MnFePtNi (space group Pmmm), at 4.5 GPa by BLYP → magnetization M 0.00 Bohr magnetons per atom
Sr3Ga2S6 (space group I4/mmm) by r2SCAN → calculated density 3.747 g/cm³, avg. NN distance r_NN 2.517 Å, cell parameter a 4.673 Å, c 24.13 Å, average first-shell bond length around the S site 2.390 Å
1T-ZrSe2 (space group P-3m1) by HSE06 → calculated smallest direct gap 1.817 eV [experiment: smallest direct gap = 1.61 eV]
HgMgSe2 (space group R3m) by vdW-DF (remark: without LO-TO splitting) → maximum zone-center phonon frequency (no LO-TO splitting) 258 cm-1
MgZnLa2Sn2 (space group Immm) by PBEsol → θ_D from the mean sound velocity 257.8 K
CaHgGe (space group Pnma) by LDA → mean atomic volume 21.7 A^3/atom
Mg2CoCu3O6 (space group Pm), magnetic ordering: UUD by PBEsol → D(E) averaged from about 0.4 eV below to about 0.4 eV above E_F 0.576 states/eV per atom, spin polarisation near the Fermi level -11.26 %, largest on-site spin moment 1.697 Bohr magnetons
Cd6SSeTe4 (space group Cm) by r2SCAN → calculated smallest direct gap 1.217 eV
AuIn2 (space group Fm-3m), +3% biaxial strain in the (110) plane by r2SCAN → mean atomic volume 24.4 A^3/atom [experiment: unstrained AuIn2 (Fm-3m): volume = 22.91 Å³/atom (diffraction)]
Mn3Cu5 (space group P2/m) by PBEsol → compression modulus 141 GPa
Pb3STe2 (space group Immm), +3% equibiaxial strain in (010) by r2SCAN (remark: doubtful) → electron effective mass 0.17 m_e
Cs2TeO2F4 (space group I4/mmm), under 4 GPa pressure by SevenNet-0 (machine-learned potential) → mean atomic volume 19.1 A^3/atom
Sc3Ti3P2As3Sb (space group Cm) by HSE06 → ΔH_f -1.21 eV atom⁻¹
chalcopyrite AgGaSe2, under 1 GPa pressure by HSE06 → cell parameter a 5.992 Å, c 10.98 Å, calculated density 5.653 g/cm³, avg. NN distance r_NN 2.471 Å, shortest Ag–neighbor distance in the first coordination shell 2.645 Å, longest Ag bond length in the first coordination shell 2.645 Å [experiment: AgGaSe2 (chalcopyrite, I-42d) at ambient pressure: a = 5.98 Å (300 K), density = 5.84 g/cm³ (X-ray)]
TaRu (space group Imma) by PBEsol → D(E) averaged from about 0.2 eV below to about 0.2 eV above E_F 0.645 states/eV per atom, mean Fermi velocity ⟨v_F⟩ 4.150 10⁵ m/s
Pd3Ag2Sb (space group Cmmm) by PET-OMat-S (machine-learned potential) → G_H 32.43 GPa, Hill-averaged Young's modulus 89.01 GPa, ν_H 0.372, polycrystalline longitudinal sound velocity 3.878 km/s, transverse wave speed c_T in a polycrystalline solid 1.748 km/s, θ_D from the mean sound velocity 227.7 K